{"formula": "europium iron garnet (Eu3Fe5O12)", "xc": "HSE06 hybrid DFT", "elastic stiffness constant C33 [GPa]": 266, "elastic stiffness constant C44 [GPa]": 75.4, "elastic stiffness constant C66 [GPa]": 75.4, "experiment": "C44 = 76.2 GPa (garnet)"}
{"formula": "rutile GeO2", "xc": "r2SCAN+D3", "elastic stiffness constant C33 [GPa]": 593, "elastic stiffness constant C44 [GPa]": 161, "elastic stiffness constant C66 [GPa]": 268, "experiment": "C33 = 599.4 GPa (single crystal, ultrasonics), C44 = 161.5 GPa (rutile structure, 298 K), C66 = 258.4 GPa (rutile structure, 298 K)"}
{"formula": "tetragonal zircon BiVO4", "sg": "I41/amd", "xc": "optB88-vdW", "elastic stiffness constant C33 [GPa]": 265, "elastic stiffness constant C44 [GPa]": 35.1, "elastic stiffness constant C66 [GPa]": 8.5}
{"formula": "Bi2ZnB2O7", "sg": "Pba2", "xc": "rev-vdW-DF2", "elastic stiffness constant C33 [GPa]": 170, "elastic stiffness constant C44 [GPa]": 55.7, "elastic stiffness constant C66 [GPa]": 45.2}
{"formula": "cubic Y2O3", "sg": "Ia-3", "xc": "HSE06+D3", "elastic stiffness constant C33 [GPa]": 232, "elastic stiffness constant C44 [GPa]": 77.7, "elastic stiffness constant C66 [GPa]": 77.7, "experiment": "C44 = 74.6 GPa (single crystal, 295 K, Brillouin spectroscopy)"}
{"formula": "rock-salt HfC", "sg": "Fm-3m", "xc": "revPBE+D3", "elastic stiffness constant C33 [GPa]": 543, "elastic stiffness constant C44 [GPa]": 176, "elastic stiffness constant C66 [GPa]": 176, "experiment": "C44 = 180 GPa"}
{"formula": "marcasite-type FeSe2", "sg": "Pnnm", "xc": "revTPSS", "elastic stiffness constant C33 [GPa]": 246, "elastic stiffness constant C44 [GPa]": 73.1, "elastic stiffness constant C66 [GPa]": 124}
{"formula": "gillespite (BaFeSi4O10)", "xc": "B3LYP", "elastic stiffness constant C33 [GPa]": 94.0, "elastic stiffness constant C44 [GPa]": 17.3, "elastic stiffness constant C66 [GPa]": 44.9}
{"formula": "NaMnF3", "sg": "Pnma", "xc": "r2SCAN0", "elastic stiffness constant C33 [GPa]": 102, "elastic stiffness constant C44 [GPa]": 22.9, "elastic stiffness constant C66 [GPa]": 29.5}
{"formula": "rock salt KI", "xc": "r2SCAN meta-GGA", "elastic stiffness constant C33 [GPa]": 30.4, "elastic stiffness constant C44 [GPa]": 3.9, "elastic stiffness constant C66 [GPa]": 3.9, "experiment": "C44 = 3.7 GPa (295 K)"}
{"formula": "hcp Ru", "sg": "P63/mmc", "xc": "DFT (PBE)", "elastic stiffness constant C33 [GPa]": 642, "elastic stiffness constant C44 [GPa]": 186, "elastic stiffness constant C66 [GPa]": 193, "experiment": "C33 = 624.2 GPa (hcp, single crystal, 298 K), C44 = 180.6 GPa (hcp), C66 = 191.3 GPa (hcp, single crystal, 173 K)"}
{"formula": "BaMgF4 (barium magnesium fluoride)", "sg": "Cmc21", "xc": "AM05", "elastic stiffness constant C33 [GPa]": 92.9, "elastic stiffness constant C44 [GPa]": 19.9, "elastic stiffness constant C66 [GPa]": 29.3}